{"compound": "scandium trichloride", "system": "point defect S_Cl in a sheet, site fraction 1/24", "method": "DFT-PBE", "IP [eV]": 7.53}
{"compound": "Bi1 Sb1 Se1 Te2", "space_group": "R3m, #160", "system": "atomically thin sheet, number of layers: 1", "method": "PBE+D3", "remark": "doubtful", "IP [eV]": 5.15}
{"compound": "Ga5As4Sb", "space_group": "Imm2", "system": "(100) surface, 8.2 Å film", "method": "PBE0@PBE", "IP [eV]": 5.54}
{"compound": "ordered In0.5Al0.5N (11-20)", "space_group": "P3m1, #156", "system": "film thickness 10.0 Å", "method": "PBE0@PBE", "IP [eV]": 6.42}
{"compound": "Al1 In1 O3 (001)", "space_group": "C2/m, #12", "system": "film thickness 5.9 Å", "method": "DFT-PBE", "IP [eV]": 6.45}
{"compound": "α-quartz SiO2", "space_group": "P3121", "system": "(0001) surface, 10.9 Å film", "measured": "SiO2 (amorphous): ionisation energy 9.4 eV", "method": "HSE06@PBE", "IP [eV]": 9.72}
{"compound": "nitrate of potash phase IV (010)", "space_group": "Pnma, #62", "system": "film thickness 7.9 Å", "method": "PBE+D3(BJ)", "IP [eV]": 6.06}
{"compound": "wurtzite cadmium monosulfide (10-10)", "space_group": "P6_3mc, #186", "system": "film thickness 18.1 Å", "measured": "CdS (P63mc): ionisation energy 7.26 eV (photoemission)", "method": "DFT-PBE", "IP [eV]": 5.96}